Computed values

- TaV2Ni6Cd3 (#65): PET-OMat-S (machine-learned potential) lowest optical phonon frequency at Γ (imaginary shown as negative) 77.34 cm⁻¹
- epsilon-In2S3, -0.5% strain applied along the [11-20] axis: hybrid DFT (HSE06) lattice parameter along the a axis 6.590 Å, cell parameter along the c axis 17.68 Å, crystal density 4.899 g cm⁻³, average nearest-neighbour interatomic distance 2.555 Å, distance from indium to the closest atom in its first coordination shell 2.553 Å, longest In–X distance (X = first-shell neighbor) 2.712 Å; vs experimental value: unstrained In2S3 (I41/amd): density 4.63 g/cm³; unstrained In2S3 (R-3c): a = 6.561, c = 17.57 Å (diffraction)
- Mn2SbN (#187): SevenNet-0 (machine-learned potential) (remark: not the ground state) lowest optical phonon frequency at Γ (imaginary shown as negative) -202.9 cm⁻¹
- CoCuNi4Al8 (#10): MACE-MPA-0 (machine-learned potential) formation energy per atom -0.54 eV per atom
- Zr4CuIn3 (#123): DFT (PBEsol) (remark: without LO-TO splitting) maximum zone-center phonon frequency (no LO-TO splitting) 194 cm⁻¹
- ScHf3C2S2 (#156): vdW-DF-cx DOS within ~0.2 eV of EF 0.325 states/eV per atom
- C4H10F4GeS2 (#14), under 6 GPa pressure: r2SCAN+rVV10 (remark: doubtful) harmonic mean of the directional hole effective masses 7.129 m_0
- AlPO2Se2 (P1): DFT (r2SCAN) speed of sound (shear waves, polycrystal) 2.405 km/s, Debye temperature from elastic constants 285.1 K
- Nb2Mo3Se10 (#8): OFR2 DOS within ~0.4 eV of EF 0.312 states/eV per atom
- La4In5Se13 (#55): r2SCAN+D4 DOS within ~0.4 eV of EF 0.143 states/eV per atom
- CdIn4Sb4Se (#160): DFT (r2SCAN) formation energy per atom -0.33 eV per atom
- Ba4YBiO8 (Cmmm): hybrid DFT (HSE06) calculated minimum direct energy gap 3.412 eV
- Sr5Cd (#123): r2SCAN+D3(BJ)-ATM mean atomic volume 47.4 Å³ per atom
- Pb2AlNbO6 (#225), +1.2% strain applied along the [110] axis: DFT (r2SCAN) mean atomic volume 12.1 Å³ per atom
- K2Fe2AlGaH12 (C2), +1.5% biaxial strain in the (001) plane: DFT (r2SCAN) longest Al–X distance (X = first-shell neighbor) 1.801 Å, out-of-plane strain normal to (001) -1.037 %
- LiAgSO4 (#82): hybrid DFT (HSE06) calculated VBM–CBM gap 4.58 eV
- CsRbLi2Br4 (#44), sheared by +1.2% between the [100] and [010] axes: DFT (r2SCAN) energy relative to the unstrained structure 0.076 meV per atom, shear stress 0.065 GPa
- GeWS2Se2 (#164): TM (remark: doubtful: it includes the strain energy of another functional's geometry) formation energy per atom -0.35 eV per atom
- Zr3Co2Ga3 (P-62m): DFT (r2SCAN) mean atomic volume 16.6 Å³ per atom
- Ni2CuSn (#59): DFT (r2SCAN) mean atomic volume 13.0 Å³ per atom; vs experimental value: Ni2CuSn (Fm-3m): volume 13.05 Å³/atom (diffraction)
- La12PdAuIn4 (#189): BLYP DOS within ~0.4 eV of EF 1.297 states/eV per atom
- SmYCo (#71), (100)-plane biaxial strain: +1%, cell clamped out of plane: DFT (PBEsol) (remark: doubtful) DOS within ~0.2 eV of EF 3.676 states/eV per atom, spin polarization around the Fermi energy 78.35 %, max. atomic spin moment ms 5.548 Bohr magnetons, energy relative to the unstrained structure 0.890 meV per atom, half-trace of the in-plane stress tensor (compression negative) 0.738 GPa
- Ti3Mo5 (#65): DFT (PBEsol) crystal density 8.478 g cm⁻³, average nearest-neighbour interatomic distance 2.694 Å, lattice parameter along the a axis 6.251 Å, lattice parameter b 8.781 Å, cell parameter along the c axis 4.448 Å, average first-shell bond length around the Mo site 2.853 Å
- Zr3Ti3CoSeS (#174): hybrid DFT (HSE06) calculated VBM–CBM gap 0.00 eV